Calculated properties

crystal & symmetry & functional & volume [Å³/atom] & experiment \\
\hline
vanadium(III) chloride & R$\bar{3}$ & MS2 & 24.8 & volume 22.62 Å³/atom (diffraction) \\
Li$_2$Mo$_2$O$_5$(SeO$_3$)$_2$ & Pmn2$_1$ & BLYP & 14.3 & - \\
Na$_2$CdGe$_2$Se$_6$ & Cc & r2SCAN+D3 & 27.1 & volume 27.11 Å³/atom (296 K, diffraction) \\
BaIn$_2$O$_4$ & P2$_1$/c & rev-vdW-DF2 & 15.0 & volume 14.68 Å³/atom (diffraction) \\
Heusler Ni$_2$MnIn & - & vdW-DF-cx & 13.3 & volume 14.01 Å³/atom (diffraction) \\
cubic silicon diarsenide & - & B3LYP & 19.4 & volume 18.21 Å³/atom (diffraction) \\
RbPb2Br5 & I4/mcm & vdW-DF-cx & 31.5 & volume 32.05 Å³/atom (diffraction) \\
K2Ce(PO4)2 & I41/amd & BLYP & 17.0 & volume 15.86 Å³/atom (diffraction) \\
ETO & Pm$\bar{3}$m & r2SCAN+rVV10 & 11.8 & volume 11.91 Å³/atom (diffraction) \\
cubic FeV$_2$O$_4$ & - & RPBE & 10.9 & volume 10.79 Å³/atom (diffraction) \\
mercuric sulfate & Pmn2$_1$ & LDA & 12.2 & volume 12.65 Å³/atom (diffraction) \\
ZrAu$_2$ & I4/mmm & HSE06+D3 & 17.8 & - \\